| compound | symmetry | system | method | remark | result | lab value |
|---|---|---|---|---|---|---|
| tetragonal In2SSe2 | I41md, tetragonal | - | PET-OMat-S (machine-learned potential) | - | average volume per atom 35.2 Å³/atom | - |
| monoclinic Zr6Al2GaC3 | C2/m, monoclinic | - | HSE | - | lowest zone-center optical phonon frequency (negative if imaginary) 92.88 1/cm | - |
| cubic Na4Ba3SrAs4 | P-43m, cubic | - | HSE | - | CBM effective mass 0.21 m0 | - |
| rhombohedral rhenium diboride | R-3m, rhombohedral | - | rev-vdW-DF2 | - | N(E) within ~0.2 eV of EF 0.291 states/eV per atom | - |
| tetragonal IrPt4 | I4/m, tetragonal | - | r2SCAN+SOC | - | N(E) within ~0.4 eV of EF 1.307 states/eV per atom | - |
| trigonal Cd3ZnS3Te | P3m1, trigonal | +3% biaxial strain in the (0001) plane | PBE0 | - | calculated minimum direct band gap 1.421 eV | - |
| hcp Au | P63/mmc | started as hcp | LDA | - | N(E) within ~0.2 eV of EF 0.292 states/eV per atom; average band velocity magnitude at EF 13.31 10⁵ m/s | - |
| PdPt2Sb2 | R-3m | - | GGA-PBEsol | - | N(E) within ~0.2 eV of EF 0.366 states/eV per atom; Voigt–Reuss–Hill shear modulus 35.18 GPa; Young's modulus (Voigt–Reuss–Hill average) 97.61 GPa; elastic tensor component C11 181.4 GPa; elastic tensor component C12 137.3 GPa; elastic tensor component C13 109.5 GPa | - |
| tetragonal Ta3Mo5 | P4mm, tetragonal | - | PET-MAD-S 1.6 (machine-learned potential) | - | average volume per atom 16.6 Å³/atom | - |
| rhombohedral Sc2SnN | R-3m, rhombohedral | - | GGA-PBEsol | - | incompressibility 116 GPa | - |
| orthorhombic Ca2Cu2In | Immm, orthorhombic | - | PET-MAD-S 1.6 (machine-learned potential) | without LO-TO splitting | highest Γ-point phonon frequency 191 1/cm | - |
| monoclinic As4Se3SCl4 | Cm, monoclinic | - | r2SCAN+D3(BJ) | - | CBM effective mass 0.51 m0 | - |
| orthorhombic RhTaO4 | Cmmm, orthorhombic | - | r²SCAN | - | average volume per atom 11.2 Å³/atom | - |
| OsNO2F6 | Cmmm | at 6 GPa | r2SCAN+D3(BJ) | - | average volume per atom 11.1 Å³/atom | - |
| Cs2SiCl5Br | I4mm | - | r²SCAN | - | ρ 3.278 g/cm^3; mean nearest-neighbor separation 2.573 Å; a-axis length 7.381 Å; c lattice constant 10.25 Å; average distance from the Si site to its 6 nearest neighbors 2.265 Å | - |
| ZB indium phosphide | - | - | r²SCAN | - | longitudinal sound velocity vl (polycrystalline) 4.933 km/s; transverse wave speed cT in a polycrystalline solid 2.714 km/s; elastic Debye temperature θD 305.1 K | longitudinal speed of sound = 5.13 km/s (zincblende, 300 K), transverse speed of sound = 3.1 km/s (zincblende, 300 K), Debye temperature = 420 K (cubic, 300 K) |
| monoclinic Si2GeC | C2/m, monoclinic | - | GGA-PBEsol | - | average volume per atom 15.2 Å³/atom | - |
| monoclinic InGa3P2Sb2 | C2, monoclinic | - | r²SCAN | - | average volume per atom 25.5 Å³/atom | - |
| tetragonal RaAuSeF | P4/nmm, tetragonal | -1.5% biaxial strain in the (110) plane | r²SCAN | - | average volume per atom 23.3 Å³/atom | - |
| monoclinic Cu2MgSiS3Te | Cm, monoclinic | - | HSE | - | average volume per atom 20.9 Å³/atom | - |
| PdTl2F6 | Fm-3m | -2.25% uniaxial strain along [110] | GGA-PBEsol | without LO-TO splitting | highest Γ-point phonon frequency 587 1/cm | - |
| BeMgSi2As4 | I-42m | - | PET-OMAD-S (machine-learned potential) | - | heat of formation -0.18 eV/atom | - |
| Zn2SiGeSe6 | R3 | - | HSE06+D3(BJ) | without LO-TO splitting | highest Γ-point phonon frequency 383 1/cm | - |
| monoclinic PbCd3S4 | Cm, monoclinic | - | r2SCANh | - | calculated minimum direct band gap 2.779 eV | - |
| tetragonal NaK2Cl3 | I4/mmm, tetragonal | - | GGA-PBEsol | - | lowest zone-center optical phonon frequency (negative if imaginary) 49.58 1/cm; average high-frequency dielectric constant 2.438; zero-frequency electronic refractive index (directional average) 1.561; linear birefringence (e-ray index minus o-ray index) -0.002 | - |
| K2SCl4 | I4/mmm | - | vdW-DF2 | doubtful | CBM effective mass 0.84 m0 | - |
| NbTaSnSe6 | P3m1 | - | rVV10 | - | heat of formation -0.55 eV/atom | - |
| monoclinic zirconium trisulfide | P21/m, monoclinic | -2% uniaxial strain along [100] | LDA | - | calculated band gap Eg 0.82 eV | unstrained ZrS3 (P21/m): band gap = 2.0 eV (roughly, at an unstated temperature) |
| rhombohedral IrPt3Rh4 | R-3m, rhombohedral | - | HSE | - | incompressibility 300 GPa | - |
| orthorhombic Sr2Au3Ga | Pmm2, orthorhombic | - | GGA-PBEsol | - | N(E) within ~0.2 eV of EF 0.525 states/eV per atom; Voigt–Reuss–Hill shear modulus 19.68 GPa; Young's modulus (Voigt–Reuss–Hill average) 52.99 GPa; isotropic Poisson ratio (VRH) 0.346; longitudinal sound velocity vl (polycrystalline) 2.980 km/s; transverse wave speed cT in a polycrystalline solid 1.445 km/s | - |
| monoclinic La3Te2S | C2/m, monoclinic | - | BEEF-vdW | - | N(E) within ~0.4 eV of EF 0.828 states/eV per atom | - |
| NaHgSbSe4 | I-4 | - | GAM | - | CBM effective mass 0.30 m0 | - |